Simulation summary

DFT (PBEsol) predicts that SnGe4C (#119) has a computed E_gap of 0.00 eV. optB86b-vdW predicts that iron incorporated on the ruthenium sublattice in La3Ru (#62) (sublattice concentration 1/8) (remark: doubtful: it includes the strain energy of another functional's geometry) has a substitution energy of 0.91 eV. HSE06 hybrid DFT predicts that BaCu2Se2(11-20) (#164) (4.2 Å slab) has a computed E_gap of 2.03 eV. When BaCu2Se2 (Pnma) is measured, the optical gap is 1.8 eV (roughly, at room temperature, by optical transmission and diffuse reflectance, on a polycrystal). DFT (PBEsol) predicts that Sr2Ag4SnGe3 (#21) has an average DOS within approximately ±0.4 eV of the Fermi level of 0.405 states/eV per atom. r2SCAN meta-GGA gives a neutral zinc vacancy (site 2 of 3) in Ir6Zn5Ge (#65) (36-atom host supercell) a mean outward relaxation of the nearest neighbours around the defect of -0.041 angstrom and a maximum host-atom displacement Δr_max of 0.065 angstrom. r2SCAN meta-GGA predicts that Y2GaTe (#63) has a cell volume per atom of 26.5 Å³ per atom. HSE06 hybrid DFT gives a neutral Li interstitial in MgCdHg2Se4 (P3m1) (32-atom cell, from the pure elements) (remark: doubtful: it includes the strain energy of another functional's geometry) a formation energy E_f of -0.50 eV. PET-OMAD-S (machine-learned potential) gives InGa3Al2N6 (#5) a ΘD (elastic) of 592.4 K. r2SCAN meta-GGA gives Ta3Ti2Tl3 (#38) (remark: doubtful: it includes the strain energy of another functional's geometry) a ΔEf of 0.30 eV atom⁻¹. r2SCAN meta-GGA gives Mo substituting for Sr in tetragonal SrTiO3 (I4/mcm) (1 in 8) (remark: doubtful: the moment doesn't fit the electron count, so bands are partly filled on this k-mesh) a total magnetic moment per cell of 3.876 μ_B and a largest atomic spin magnetic moment of 2.043 μ_B. HSE06 hybrid DFT gives phosphorus incorporated on the nickel sublattice in wolframite NiWO4 (sublattice concentration 1/4) (remark: not the ground state) a substitution energy of 2.49 eV. TM predicts that La9ScSn2 (P4/mmm) has an average DOS within approximately ±0.4 eV of the Fermi level of 1.248 states/eV per atom. HSE06 hybrid DFT predicts that PtAu(10-10) (#194) (12.1 Å slab) (remark: doubtful) has an E_vac − EF of 5.51 eV. DFT-LDA gives Mg6PtGa2 (#189) (remark: doubtful) an average DOS within approximately ±0.2 eV of the Fermi level of 0.342 states/eV per atom. HISS gives Fe3Al2Si(10-10) (#194) (8.3 Å slab) an E_vac − EF of 4.45 eV. r2SCAN meta-GGA predicts that AgIn2AsSe2(100) (#119) (4.3 Å slab) has a mean distance to the closest neighbouring atom of 2.546 angstrom, a z_max − z_min of the slab's atomic positions of 3.981 angstrom and a minimum interatomic distance of 2.489 angstrom. PBEsol+DMFT predicts that CrZrTaC3(010) (#44) (4.5 Å slab) has a largest persistent d-electron local moment in the paramagnet of 1.911 μ_B and a largest instantaneous d-shell magnetic moment of 2.598 μ_B. HSE06 hybrid DFT gives Ba4SnSi2Ge9 (#8) a computed E_gap of 0.00 eV. MGGAC predicts that Ti4MoIr3 (#139) has an average DOS within approximately ±0.2 eV of the Fermi level of 0.507 states/eV per atom. optB88-vdW gives MoPt3Pd3 (P63/m) a computed E_gap of 0.00 eV. mBEEF predicts that tungsten incorporated on the niobium sublattice (site 1 of 4) in Ta2Nb4As3P3 (#8) (sublattice concentration 1/12) has an average DOS within approximately ±0.4 eV of the Fermi level of 0.256 states/eV per atom. r2SCAN meta-GGA gives the (100) surface of YIrPtSi2 (P4/nmm) (4.1 Å film) a mean distance to the closest neighbouring atom of 2.484 angstrom, a z_max − z_min of the slab's atomic positions of 2.417 angstrom and a minimum interatomic distance of 2.331 angstrom. HSE06 hybrid DFT predicts that Nb2W3Mo4(11-20) (#164) (6.7 Å slab) has an E_vac − EF of 4.77 eV. DFT (PBEsol) predicts that PrCu2Si2(100) (#139) (6.0 Å slab) has an E_vac − EF of 3.94 eV. DFT (PBEsol) gives MgPt5Pd2(100) (#139) (7.8 Å slab) an average DOS within approximately ±0.2 eV of the Fermi level of 1.181 states/eV per atom. rVV10 predicts that Mo5S6Se4 (Cm) has a G_VRH of 32.62 GPa, an E_VRH of 81.30 GPa and a νH of 0.246. HSE06 hybrid DFT gives RhCo2Ni (#156) a computed E_gap of 0.00 eV. BLYP gives ruthenium incorporated on the zirconium sublattice in monoclinic ZrO2 (6.25% Ru doping) a total magnetic moment per cell of 2 μ_B and a largest atomic spin magnetic moment of 1.405 μ_B. AM05 gives Sn5Si4Ge (#8) an average DOS within approximately ±0.4 eV of the Fermi level of 0.086 states/eV per atom. r2SCAN-L predicts that a neutral nitrogen interstitial defect in SrCoSi (#129) (24-atom simulation cell, with respect to the elemental phases) (remark: doubtful: it includes the strain energy of another functional's geometry) has a formation energy E_f of -1.62 eV. r2SCAN meta-GGA predicts that TiNbMnRu (#99) has a cell length a of 3.062 angstrom, a c lattice constant of 6.129 angstrom, a calculated density of 8.577 g/cm³, a mean distance to the closest neighbouring atom of 2.630 angstrom and a minimum interatomic distance of 2.619 angstrom. r2SCAN+rVV10 gives neutral antisite iridium on the tungsten sublattice in W6IrCo (#200) (32-atom simulation cell, with respect to the elemental phases) a formation energy E_f of -0.37 eV.